First-principles data

LAK predicts that A15 Cr<sub>3</sub>Si has a spin magnetic moment of Cr of 2.16 μ_B.

PBE+U gives anti-NiAs-type CrH a spin magnetic moment of Cr of 3.31 μ_B.

HSE06+D3 gives CrF2 (P21/c) (remark: D3 may have made this false) a spin magnetic moment of Cr of 3.12 μ_B. Experiment gives it an ordered moment of 3.96 μB (for Cr, 4.2 K).

PBE0 gives Cr<sub>2</sub>GeC MAX phase a spin magnetic moment of Cr of 2.37 μ_B.

RPBE predicts that pseudo-hollandite TlCr<sub>5</sub>Se<sub>8</sub> has a spin magnetic moment of Cr of 2.83 μ_B.

AM05 gives tetragonal Cr<sub>5</sub>Si<sub>3</sub> a spin magnetic moment of Cr of 0.00 μ_B and a spin magnetic moment of Si of 0.00 μ_B.

AM05 predicts that Cr2 Se4 Zn1 (Fd-3m, No. 227) has a spin magnetic moment of Cr of 2.78 μ_B. In the lab, it shows an ordered moment of 3.04 μB (for Cr, at 1.5 K, by neutron diffraction, on a powder).

revPBE+D3 gives Cr (Im-3m, No. 229) a spin magnetic moment of Cr of 0.82 μ_B. Experiment gives it an ordered moment of 0.59 μB (bcc, spin-density-wave antiferromagnet, for Cr).

r2SCANh predicts that NaCrSi<sub>2</sub>O<sub>6</sub> pyroxene has a spin magnetic moment of Cr of 2.42 μ_B. When NaCrSi2O6 (C2/c) is measured, the ordered moment is 2.3 μB (for Cr).

LAK predicts that Cr1 Cu1 O2 (R-3m, No. 166) has a spin magnetic moment of Cr of 2.50 μ_B. As measured, Cr1 Cu1 O2 (R-3m) has an ordered moment of 2.8 μB (single crystal, for Cr, 5 K, neutron diffraction).

revPBE+D3 predicts that Cr1 Si1 (P2<sub>1</sub>3, No. 198) has a spin magnetic moment of Cr of 0.00 μ_B.

r2SCANh predicts that Cr1 F3 (R-3c, No. 167) has a spin magnetic moment of Cr of 2.40 μ_B. When it is measured, the ordered moment is 3 μB (for Cr, 4.2 K).

HSE06+D3 gives Cr2SiO4 (Fddd) (remark: D3 may have made this false) a spin magnetic moment of Cr of 2.99 μ_B.

r2SCAN+rVV10 gives C15 ZrCr<sub>2</sub> a spin magnetic moment of Cr of 2.40 μ_B.

RPBE predicts that Cr1 P4 (C2/c, No. 15) has a spin magnetic moment of Cr of 0.55 μ_B.

r2SCANh predicts that Cl3 Cr1 (C2/m, No. 12) has a spin magnetic moment of Cr of 2.74 μ_B. Experiment gives Cl3 Cr1 (R-3) an ordered moment of 2.86 μB (for Cr, at 5.5 K, by neutron diffraction, on a single crystal).

vdW-DF-cx predicts that Cr2 N1 (P-31m, No. 162) has a spin magnetic moment of Cr of 0.00 μ_B.

r2SCAN+D3 gives Cr5Ge3 (I4/mcm) a spin magnetic moment of Cr of 2.94 μ_B.

PBE predicts that Sc3CrO6 (R-3) has a spin magnetic moment of Cr of 2.38 μ_B.

HSE06+D3 gives MAX-phase Cr<sub>2</sub>AlC a spin magnetic moment of Cr of 2.04 μ_B and a spin magnetic moment of C of 0.18 μ_B.

rev-vdW-DF2 gives Cr3B4 (Immm) a spin magnetic moment of Cr of 0.00 μ_B.

PBE+D3 predicts that Ca3 Cr2 O12 Si3 (Ia-3d, No. 230) has a spin magnetic moment of Cr of 2.38 μ_B.

BEEF-vdW gives LiCrGe2O6 (P21/c) a spin magnetic moment of Cr of 2.38 μ_B. In experiments on LiCrGe2O6 (P21/c), the ordered moment is 2.33 μB (for Cr).

rev-vdW-DF2 gives spinel HgCr<sub>2</sub>Se<sub>4</sub> a spin magnetic moment of Cr of 2.84 μ_B. As measured, it has an ordered moment of 3 μB (for Cr, 2 K, saturation magnetization per Cr ion).